PBEsol run on B2 AuZn (Pm-3m) finished: average DOS within approximately ±0.2 eV of the Fermi level = 0.233 states/eV per atom, Fermi-surface average of vF = 15.22 10⁵ m/s, arithmetic mean of the Voigt and Reuss shear moduli = 24.02 GPa, Young's modulus (Voigt–Reuss–Hill average) = 68.24 GPa, C11 = 149.7 GPa, C12 = 139.4 GPa [lab value: C11 = 147.4 GPa (single crystal, experiment), C12 = 133.9 GPa (single crystal, experiment)]
LAK run on MoSeTe, isolated sheet, uniaxially strained by +1.5% along a shortest lattice vector (remark: doubtful) finished: IP = 4.79 eV
MACE-MPA-0 (machine-learned potential) run on Ga2AlSb3 (Cm) finished: volume per atom = 29.8 Å3/atom
PBE run on Hf3ZrS6Se2 (Pm) finished: electron effective mass m* = 0.47 mₑ
PBE+U run on Rb2VWO6 (P4/mmm) finished: largest atomic spin magnetic moment = 1.330 μ_B
PBE+D3 run on Ag2IBr (Imma) finished: heat of formation = -0.45 eV per atom
r²SCAN+SOC run on Sn3CGe2 (P3m1) finished: heat of formation = 0.49 eV per atom
PBEsol run on VSnSe4, isolated sheet finished: lattice constant a = 3.479 Å, b-axis length = 6.566 Å, nearest-neighbor distance averaged over all atoms = 2.525 Å, thickness excluding van der Waals radii = 3.120 Å, distance from selenium to the closest atom in its first coordination shell = 2.474 Å, maximum first-shell Se–neighbour separation r_max = 2.717 Å
PBEsol run on CuMn2AsSe4 (Cm), +2% (001) biaxial strain finished: maximum first-shell Mn–neighbour separation r_max = 2.539 Å, perpendicular strain ε⊥ along the (001) normal = -2.357 %
PBEsol run on GdCo3B2 (P6/mmm), -3% [0001] uniaxial strain finished: lattice constant a = 5.023 Å, unit-cell edge length c = 2.877 Å, ρ = 9.396 g/cc, nearest-neighbor distance averaged over all atoms = 2.181 Å, distance from boron to the closest atom in its first coordination shell = 2.042 Å, maximum first-shell B–neighbour separation r_max = 2.042 Å [lab value: unstrained GdCo3B2 (P6/mmm): a = 5.074, c = 3.039 Å (diffraction)]
PBEsol run on BiO2 (Fm-3m) finished: C44 = 35.60 GPa, Poisson's ratio (Hill) = 0.352, longitudinal sound velocity vl (polycrystalline) = 4.716 km/s, vt (polycrystal) = 2.252 km/s, Debye temperature from elastic constants = 317.3 K
PBEsol run on In4ScAlN6 (P3m1) finished: ρ = 5.908 g/cc, nearest-neighbor distance averaged over all atoms = 2.070 Å, lattice constant a = 3.456 Å, unit-cell edge length c = 16.72 Å, average of the 4 shortest interatomic distances from the Sc site = 2.084 Å